{"compound": "ZrIrP", "space_group": "P-62m, hexagonal", "method": "DFT-PBEsol", "remark": "without LO-TO splitting", "maximum zone-center phonon frequency (no LO-TO splitting) [cm-1]": 373}
{"compound": "ordered Ca4NBiTe0.5Se0.5", "space_group": "Amm2, orthorhombic", "method": "DFT-PBEsol", "atomic volume [A^3/atom]": 25.2}
{"compound": "InFeB2O6", "space_group": "R-3, rhombohedral", "system": "+2% [11-20] uniaxial strain", "method": "DFT-PBEsol", "remark": "not the ground state; without LO-TO splitting", "maximum zone-center phonon frequency (no LO-TO splitting) [cm-1]": 1202}
{"compound": "Ti4NbMo3N4", "space_group": "I4mm, tetragonal", "method": "SevenNet-l3i5 (machine-learned potential)", "atomic volume [A^3/atom]": 11.9}
{"compound": "LiZnSn", "space_group": "F-43m, cubic", "method": "rev-vdW-DF2", "formation energy per atom [eV per atom]": -0.03}
{"compound": "Rb2BaThS4", "space_group": "P2/m", "method": "DFT-r2SCAN", "electron band mass [mₑ]": 0.75}
{"compound": "marcasite iron disulfide", "space_group": "Pnnm, orthorhombic", "system": "ε_biax = +0.75% in the (001) plane", "method": "PET-OMat-S (machine-learned potential)", "atomic volume [A^3/atom]": 13.7, "observed": "unstrained FeS2 (Pnnm): volume 13.61 Å³/atom (diffraction)"}
{"compound": "Zr4AuAg", "space_group": "P4/mmm, tetragonal", "method": "LAK", "mean density of states in a window of roughly ±0.2 eV centred on E_F [states/eV per atom]": 0.437}
{"compound": "LiBiS2", "space_group": "R-3m, rhombohedral", "system": "ε_biax = -1.5% in the (0001) plane", "method": "DFT-r2SCAN", "calculated band-gap energy [eV]": 1.86}
{"compound": "Mg4ZnCdSe6", "space_group": "C2/m", "method": "DFT-HSE06", "remark": "doubtful", "electron band mass [mₑ]": 0.26}
{"compound": "RbYIn2I6", "space_group": "R3, rhombohedral", "method": "PET-MAD-S 1.6 (machine-learned potential)", "Voigt–Reuss–Hill shear modulus [GPa]": 1.89, "E_VRH [GPa]": 5.33, "second-order elastic constant C11 [GPa]": 12.92, "second-order elastic constant C12 [GPa]": 11.50, "second-order elastic constant C13 [GPa]": 7.48, "second-order elastic constant C33 [GPa]": 11.10}
{"compound": "Ga2AlP3", "space_group": "P3m1, trigonal", "system": "ε_biax = -1% in the (0001) plane", "method": "DFT-r2SCAN", "atomic volume [A^3/atom]": 20.0}
{"compound": "RbMg3ZnPAs2", "space_group": "Pmm2, orthorhombic", "method": "DFT-PBEsol", "remark": "without LO-TO splitting", "maximum zone-center phonon frequency (no LO-TO splitting) [cm-1]": 324}
{"compound": "Zr2CuP", "space_group": "Amm2, orthorhombic", "method": "GAM", "mean density of states in a window of roughly ±0.2 eV centred on E_F [states/eV per atom]": 0.591, "mean carrier speed at the Fermi energy [10⁵ m/s]": 3.774, "intraband plasma frequency ω_p (isotropic average) [eV]": 3.783, "directionally averaged resistivity–mean free path product [10⁻¹⁶ Ω m²]": 13.91}
{"compound": "Cd3S2Te", "space_group": "I-4m2, tetragonal", "method": "DFT-r2SCAN", "atomic volume [A^3/atom]": 28.4}
{"compound": "Sr2PtAl", "space_group": "R3m, rhombohedral", "system": "+2% [11-20] uniaxial strain", "method": "DFT-PBEsol", "atomic volume [A^3/atom]": 32.9}
{"compound": "Cr3N", "space_group": "P-6m2", "method": "DFT-PBEsol", "density [g cm⁻³]": 7.250, "mean NN distance [Å]": 2.113, "cell length a [Å]": 2.589, "unit cell dimension c [Å]": 6.709, "mean distance between the Cr site and its first-shell neighbors [Å]": 2.372}
{"compound": "Sr2HfPtO6", "space_group": "C2/m, monoclinic", "system": "ε_biax = +1.5% in the (001) plane", "method": "optB88-vdW", "calculated band-gap energy [eV]": 1.73}
{"compound": "CLYC (CLYC)", "method": "DFT-PBEsol", "atomic volume [A^3/atom]": 27.8, "observed": "volume 28.82 Å³/atom (diffraction)"}
{"compound": "Sc3AlSi2", "space_group": "Immm", "method": "SevenNet-0 (machine-learned potential)", "bulk modulus B_0 [GPa]": 88}
{"compound": "KLiCdS2", "space_group": "P3m1", "method": "DFT-PBEsol", "electron band mass [mₑ]": 0.21}
{"compound": "IrSiSe", "space_group": "P21/c, monoclinic", "method": "DFT-r2SCAN", "lowest zone-center optical phonon frequency (negative if imaginary) [cm-1]": 108.6, "average κ_L at 300 K [W/(m K)]": 24.60, "directionally averaged lattice thermal conductivity at 300 K without isotope scattering [W/(m K)]": 25.22}
{"compound": "ordered In0.75Ga0.25Te0.5Se0.25S0.25", "space_group": "Cm, monoclinic", "system": "+6.75% [001]/[010] shear strain", "method": "PET-OMAD-S+D3(BJ) (machine-learned potential)", "strain energy E_s [meV per atom]": 8.485, "shearing stress [GPa]": 1.384}
{"compound": "WMoPtAl", "space_group": "F-43m, cubic", "method": "DFT-HSE06", "formation energy per atom [eV per atom]": -0.20}